Simulation summary

monoclinic W3Nb3C5 (Cm) | r2SCAN | lattice constant a: 5.402 Å | b lattice parameter: 9.423 Å | cell length c: 5.381 Å | crystal density: 11.49 g/cc | mean distance to the closest neighbouring atom: 2.113 Å | conventional unit-cell parameter β: 110.1 degrees
Sn8S3Se3Te2 (Pm), +3% uniaxial strain along [100] | rev-vdW-DF2 | lattice constant a: 4.732 Å | b lattice parameter: 4.143 Å | cell length c: 23.05 Å | crystal density: 5.651 g/cc | mean distance to the closest neighbouring atom: 2.749 Å | minimum distance from Se to its nearest neighbors: 2.770 Å
trigonal Sn3CdO4 (P3m1) | AM05 | volume per atom: 18.7 A^3/atom
Sn3GeO8 (Cm) | MACE-MPA-0+D3(BJ) (machine-learned potential) | E_form: -1.73 eV per atom
zinc-blende SnGe | PBEsol (remark: without LO-TO splitting) | highest phonon wavenumber at q = 0 (without LO–TO splitting): 218 cm^-1
monoclinic GeC5Si2 (Cm), uniaxial strain ∥ [100]: +1% | r2SCAN | E_strained − E_unstrained: 1.716 meV/atom | σ (uniaxial, tension positive): 5.915 GPa
ZrMn6Ga2Sn4 (P6/mmm) | PBE | volume per atom: 16.7 A^3/atom
hexagonal FeMnIn2O6 (P-6m2), biaxially strained by +3% in the (0001) plane | PBEsol | strain perpendicular to the (0001) plane: -3.141 %
monoclinic Bi2ScNaSb2 (Pm) | PET-OMat-S (machine-learned potential) | volume per atom: 28.9 A^3/atom
monoclinic Al3InPAs3 (Pm) | PBEsol+D3(BJ) | calculated direct band gap: 1.196 eV
rock-salt lithium bromide, at 10 gigapascals | HSE06 | calculated direct band gap: 7.331 eV [experimental value: LiBr (Fm-3m) at ambient pressure: band gap 7.9 eV]
orthorhombic NbTaAsP (Pmm2), uniaxial strain ∥ [010]: +0.8% | PBEsol | lattice constant a: 3.344 Å | b lattice parameter: 3.424 Å | cell length c: 11.42 Å | crystal density: 9.646 g/cc | mean distance to the closest neighbouring atom: 2.541 Å | minimum distance from P to its nearest neighbors: 2.510 Å
monoclinic CuAgZr4 (C2/m), biaxially strained by +0.75% in the (010) plane | PBEsol | density of electronic states g(E) within roughly 0.2 eV on either side of the Fermi level: 0.680 states/eV per atom | E_strained − E_unstrained: 1.153 meV/atom | average in-plane stress (tensile positive): 1.324 GPa
rhombohedral NiGaO3 (R-3) | PBEsol (remark: not the ground state; doubtful: the run may have ended in a false, metastable or unconverged electronic or spin state) | net spin moment: 0.00 μB per atom
MnFeRuNi5 (Pmm2) | PBEsol | crystal density: 9.499 g/cc | mean distance to the closest neighbouring atom: 2.466 Å | lattice constant a: 3.524 Å | b lattice parameter: 3.582 Å | cell length c: 6.999 Å | ⟨d⟩ from the Ru site to its 12 NNs: 2.516 Å
rhombohedral Zr2Hf3O10 (R-3m), biaxially strained by +3% in the (10-10) plane | PBEsol | hole eff. mass (directional harmonic avg.): 0.707 m₀ | E_strained − E_unstrained: 19.85 meV/atom | average in-plane stress (tensile positive): 9.856 GPa
orthorhombic palladium diselenide | rev-vdW-DF2 | volume per atom: 20.5 A^3/atom [experimental value: volume 21.20 Å³/atom (diffraction)]
orthorhombic bismuth antimonate (Cmmm) | PBE0@PBE | calculated direct band gap: 3.519 eV
tetragonal NbTiSr2O6 (P4/mmm), at 4 gigapascals | PBE | calculated energy band gap: 0.00 eV
trigonal Ga5CdLi6 (P3m1) | PBEsol | crystal density: 4.536 g/cc | lattice constant a: 4.419 Å | cell length c: 10.88 Å | mean first-shell distance at the Ga site: 2.841 Å
Li2BiAsO6 (R3) | PBE | conduction-band effective mass: 0.47 m₀
rhombohedral VLi8O6 (R-3) | PBEsol (remark: doubtful: the average over energy may be far from the value at the Fermi level itself, and can even change the other way) | density of electronic states g(E) within roughly 0.4 eV on either side of the Fermi level: 0.241 states/eV per atom
hexagonal Ni5Lu (P6/mmm), uniaxial strain ∥ [1-100]: -1% | PBEsol | net spin moment: 0.27 μB per atom
monoclinic hafnium zirconate (P21/m) | PBE | calculated energy band gap: 4.26 eV